DFT results

Calculations on Zr2CSn MAX phase with PBEsol yield a V/N of 17.6 Å^3/atom.

With MS2, we obtain for NbZrSiO6 (space group P3m1, #156) a DOS near EF (about ±0.2 eV) of 0.647 states/eV per atom.

With PBEsol, we obtain for PtAgCuAl (space group Pmmm, #47) a formation energy of -0.37 eV/atom.

Calculations on Sr2Hf2SiCl5 (space group Immm) (-0.5% biaxial strain in the (010) plane) with PBEsol (remark: doubtful) yield a DOS near EF (about ±0.2 eV) of 0.224 states/eV per atom.

Calculations on ZrSnSSe3 (space group P3m1, #156) ((0001) plane strained biaxially by +2%) with GW (G₀W₀@PBE) yield a computed band gap of 0.99 eV.

Calculations on CaF2-type CoSi2 ((001) plane strained biaxially by -0.5%) with GFN1-xTB (tight binding) yield an energy relative to the unstrained structure of 0.261 meV per atom and a direction-averaged in-plane stress σip (positive for tension) of -0.651 GPa.

Calculations on AlSb (space group F-43m, #216) with PET-OMat-S (machine-learned potential) yield a V/N of 30.2 Å^3/atom. Experimentally, it has a volume of 28.86 Å³/atom (diffraction).

With MACE-MPA-0 (machine-learned potential), we obtain for MgZnTe2 (space group R3m, #160) a V/N of 32.2 Å^3/atom.